Within GFN1-xTB (tight binding), fluorite-type CoSi2 is found to have a volume of 14 Å³/atom. Measurements on it find a volume of 12.87 Å³/atom (diffraction). Within DFT (PBE), CoAgCu2 [No. 191] is found to have a density of states within about 0.4 eV of the Fermi level of 0.810 states/eV per atom, a spin polarisation near the Fermi level of -63.29 % and a largest spin moment on one atom of 1.705 μB. MgCr2O4 [No. 141] (under biaxial strain of +3% in the (001) plane, other dimensions fixed) was studied in PET-OMat-S (machine-learned potential) (remark: doubtful), where its energy relative to the unstrained cell equals 21.28 meV/atom and its mean in-plane stress, positive in tension equals 9.674 GPa. Ge2Sc2Te5 [No. 8] was studied in DFT (PBE), where its formation energy equals -0.7 eV/atom. rock-salt InAs [Fm-3m] was studied in DFT-LDA, where its bulk modulus equals 76 GPa. When InAs (Fm-3m) is measured, the bulk modulus is 40.6 GPa (6-coordinate, high-pressure phase). GaAl2P2As [No. 8] was studied in SevenNet-l3i5 (machine-learned potential), where its formation energy equals -0.5 eV/atom. ordered SnSe0.25Te0.75 [No. 123] ((001) in-plane biaxial strain of -1.5%) was studied in DFT (PBEsol), where its volume equals 29 Å³/atom. Within r2SCAN meta-GGA, In3P2As [P3m1] (remark: without LO-TO splitting) is found to have a highest zone-center phonon frequency of 327 cm-1. Within DFT (PBEsol), BiScAl2O6 [No. 121] is found to have a formation energy of -2.6 eV/atom. alpha-B [R-3m] (+1.5% uniaxial strain along [1-100], other dimensions held) was studied in DFT (PBEsol), where its lowest optical phonon at the zone centre (negative if imaginary) equals 488.2 cm⁻¹. Within DFT (PBE), La2PbSiO6 [No. 87] is found to have a formation energy of -2.6 eV/atom. ordered CoGa0.5Al0.5 [No. 123] ((110) in-plane biaxial strain of +1%) was studied in PET-MAD-S 1.6 (machine-learned potential), where its energy relative to the unstrained cell equals 2.588 meV/atom and its mean in-plane stress, positive in tension equals 3.595 GPa. Within DFT (PBEsol), SrMgCuAs2 [No. 156] (fixed SrMgCuSb2 cell) is found to have a calculated band gap of 0.0 eV. Pd2AuHg [No. 225] was studied in DFT (PBE), where its density of states within about 0.2 eV of the Fermi level equals 0.289 states/eV per atom and its mean Fermi velocity equals 8.180 10⁵ m/s. Within DFT (PBEsol), SrGa4 [No. 139] is found to have a lattice constant a of 4.392 Å, a lattice constant c of 10.64 Å, a density of 5.932 g/cm³ and a mean distance to the nearest neighbour of 2.712 Å. In experiments on it, a = 4.43, c = 10.71 Å (BaAl4 type). Within DFT (PBEsol), Pd3Sn [Pmmn] (+1.6% biaxial strain in the (100) plane) is found to have a lattice constant a of 4.521 Å, a lattice constant b of 5.805 Å, a lattice constant c of 4.858 Å, a density of 11.41 g/cm³, a mean distance to the nearest neighbour of 2.766 Å and a shortest distance from Sn to its first shell of neighbours of 2.765 Å. TaNb7N8 [Fmm2] was studied in PET-MAD-S 1.6 (machine-learned potential), where its volume equals 11 Å³/atom. Ni2AsSb [P-6m2] (at 2 GPa) was studied in optB88-vdW, where its volume equals 16 Å³/atom. Within DFT (PBE), CsBa2Br5 [No. 140] is found to have a formation energy of -2.2 eV/atom. La3Ni13C2 [No. 191] was studied in DFT (PBE), where its lattice constant a equals 5.078 Å and its lattice constant c equals 10.77 Å. Within MACE-MPA-0+D3(BJ) (machine-learned potential), Y4As2S3 [No. 187] is found to have a volume of 25 Å³/atom. A sheet of Sn3PbO4 was studied in DFT (PBEsol) (remark: doubtful), where its ionization energy equals 5.5 eV. Within optB88-vdW, NbVAsP [No. 44] (remark: doubtful: it includes the strain energy of another functional's geometry) is found to have a formation energy of -0.7 eV/atom. GeO2 [P63/mmc] was studied in DFT (PBEsol), where its calculated smallest direct gap equals 2.862 eV. In the lab, GeO2 (rutile, P42/mnm) shows a band gap of 4.68 eV.